DFT results

vdW-DF-cx run on Br1 I1 Pb1 (R3m) finished: calculated smallest direct gap = 2.383 eV
DFT (PBE) run on K4 P2 Zn1 (R-3m), neutral P vacancy, referenced to the elemental phases, 28 atoms per supercell, biaxial ε_∥ = +1% in (0001) (remark: doubtful: it includes the strain energy of another functional's geometry) finished: formation energy = 2.61 eV
vdW-DF run on rock-salt tin telluride finished: volume = 35.9 Å³ per atom [experiment: volume = 31.45 Å³/atom (diffraction)]
DFT-LDA run on rock-salt titanium carbide finished: density of states within about 0.4 eV of the Fermi level = 0.163 states/eV per atom
DFT (PBE) run on Se4 V1 W1, freestanding sheet (remark: doubtful) finished: density of states within about 0.4 eV of the Fermi level = 0.496 states/eV per atom, spin polarisation near the Fermi level = -10.12 %
r2SCAN meta-GGA run on HfZrS2Se2 (Cm), sheet, 1 layer (remark: doubtful) finished: electron affinity = 5.08 eV
PET-OMAD-S (machine-learned potential) run on Al1 Au1 (P21/m), (0 1 0) face, film thickness 7.0 Å finished: surface energy = 1.23 J/m²
DFT (PBEsol) run on Cs2 Se3 Sn1 (C2/m), Sr replacing Cs (7-fold site), 8.33% Sr doping finished: net spin moment of the cell = 0.979 μB, largest spin moment on one atom = 0.175 μB
rSCAN run on C2 Si1 Zr1 (R3m), (11-20) face, film thickness 9.9 Å (remark: doubtful: it includes the strain energy of another functional's geometry) finished: surface energy = 1.25 J/m²
r²SCAN+D3(BJ) run on Al3 As1 P2 (Pmn21), (1 0 0) face, film thickness 3.9 Å finished: calculated smallest direct gap = 2.705 eV
r2SCAN meta-GGA run on Li3 Zn1 (Fm-3m), As replacing Zn, 1 in every 8 substituted finished: substitution energy = -2.51 eV
DFT (PBE) run on Fe3 Re1 (P63/mmc) finished: volume = 11.3 Å³ per atom
PBEsol+SOC run on rhombohedral bismuth (R-3m), (0001) face, film thickness 7.8 Å finished: calculated band gap = 0.00 eV [experiment: bulk Bi (R-3m): smallest direct gap = 0.01 eV (0 K, L-point gap of a semimetal, indirect band overlap)]
HSE06 hybrid DFT run on N2 Sc1 Y1, (11-20) thin film, ~8 Å thick, outermost Sc replaced by Al finished: ionization potential = 3.98 eV
PBEsol+D3(BJ) run on ordered Cd0.75Zn0.25Se (Cm), (0 1 0) face, film thickness 8.4 Å (remark: doubtful: it includes the strain energy of another functional's geometry) finished: surface energy = 0.57 J/m²
SCAN run on AlInGa2S6 (R3) (remark: doubtful: it includes the strain energy of another functional's geometry) finished: formation energy = -0.81 eV per atom
HSE06@PBE run on ordered W0.5Mo0.5Se2 (Cc), freestanding sheet, 1-layer slab finished: calculated band gap = 2.11 eV [experiment: W0.5Mo0.5Se2 (monolayer, P63/mmc): optical gap = 1.63 eV (monolayer, 12 K, photoluminescence)]
DFT-LDA run on titanium monosilicide, (010) thin film, ~10 Å thick, outermost Ti replaced by Hf finished: mean distance to the nearest neighbour = 2.606 Å, height between the outermost atoms = 8.705 Å, distance from a replaced site to the nearest atom of the rest of the film = 2.613 Å
r2SCAN meta-GGA run on Ag2 Br1 Cl2 Li1 (P3m1) finished: calculated widest gap near the Fermi level = 2.288 eV, calculated gap between filled and empty levels = 2.288 eV
optB86b-vdW run on BiSbTe3 (R3m), sheet, 2 layers (remark: doubtful) finished: electron affinity = 4.49 eV
HSE06@PBE run on yttrium hafnate (C2/m) finished: calculated band gap = 5.97 eV
vdW-DF-C09 run on PtNi2 (Immm), (100) surface, 4.0 Å film finished: net magnetic moment = 0.68 μB per atom
DFT-LDA run on β-germanium nitride, (0001) face, film thickness 4.7 Å finished: ionization potential = 6.29 eV
PET-OMat-S (machine-learned potential) run on C2 Ge2 Si3 Sn1 (P3m1) finished: bulk modulus = 93 GPa